{"compound": "chalcopyrite zinc tin nitride", "method": "HSE06", "theoretical minimum direct band gap [eV]": 1.18, "theoretical band gap with SOC [eV]": 1.18, "theoretical E_g^dir (with SOC) [eV]": 1.18}
{"compound": "SrGa2SnO6 (strontium gallium tin oxide)", "space_group": "R-3, rhombohedral", "method": "HSE06", "theoretical minimum direct band gap [eV]": 5.04, "theoretical band gap with SOC [eV]": 4.87, "theoretical E_g^dir (with SOC) [eV]": 5.03}
{"compound": "Rb2Hg2SnTe4", "space_group": "C2/m", "method": "HSE06", "theoretical minimum direct band gap [eV]": 1.21, "theoretical band gap with SOC [eV]": 0.73, "theoretical E_g^dir (with SOC) [eV]": 1.16}
{"compound": "KLiMnBr6 (potassium lithium manganese bromide)", "space_group": "P312, trigonal", "method": "HSE06", "theoretical minimum direct band gap [eV]": 1.43}
{"compound": "InVF6 (indium vanadium fluoride)", "space_group": "Fm-3m, cubic", "method": "HSE06", "theoretical minimum direct band gap [eV]": 3.77}
{"compound": "C6H11O5N", "space_group": "P1, triclinic", "method": "r2SCAN+rVV10", "theoretical minimum direct band gap [eV]": 5.42}
{"compound": "Zn4SiS6", "space_group": "Cc, monoclinic", "method": "HSE06", "theoretical minimum direct band gap [eV]": 2.86, "theoretical band gap with SOC [eV]": 2.85}
{"compound": "CuFeI2Cl2", "space_group": "C2, monoclinic", "method": "HSE06", "theoretical minimum direct band gap [eV]": 1.89, "theoretical band gap with SOC [eV]": 1.71}
{"compound": "Hg3USe2Cl6", "space_group": "C2/m, monoclinic", "method": "HSE06", "theoretical minimum direct band gap [eV]": 2.47}
{"compound": "V3SCl7", "space_group": "Cm, monoclinic", "method": "HSE06", "theoretical minimum direct band gap [eV]": 2.58}
{"compound": "SnS (tin(II) sulfide)", "space_group": "P6_3mc, hexagonal", "method": "HSE06", "theoretical minimum direct band gap [eV]": 1.33, "theoretical band gap with SOC [eV]": 0.23, "theoretical E_g^dir (with SOC) [eV]": 1.29, "expt.": "SnS (orthorhombic layered Pmcn, Pnma): smallest direct gap = 1.29 eV (300 K, polarised photoluminescence); SnS (orthorhombic, Pnma): band gap = 1.09 eV (300 K)"}
{"compound": "Cs2RbCo2F7 (cesium rubidium cobalt fluoride)", "space_group": "Imm2, orthorhombic", "method": "HSE06", "theoretical minimum direct band gap [eV]": 5.13}
{"compound": "Sr2ZnCoO2Se2", "space_group": "P3m1, trigonal", "method": "r²SCAN", "theoretical minimum direct band gap [eV]": 1.39}
{"compound": "PbMgCoF6 (lead magnesium cobalt fluoride)", "space_group": "P-31c, trigonal", "method": "HSE06", "theoretical minimum direct band gap [eV]": 5.08, "theoretical band gap with SOC [eV]": 5.01}
{"compound": "NaAgHfF6 (sodium silver hafnium fluoride)", "space_group": "P-31c, trigonal", "method": "HSE06", "theoretical minimum direct band gap [eV]": 5.28, "theoretical band gap with SOC [eV]": 5.13, "theoretical E_g^dir (with SOC) [eV]": 5.17}
{"compound": "Cs2SiB4S9", "space_group": "C2, monoclinic", "method": "HSE06", "theoretical minimum direct band gap [eV]": 3.50, "theoretical band gap with SOC [eV]": 3.34}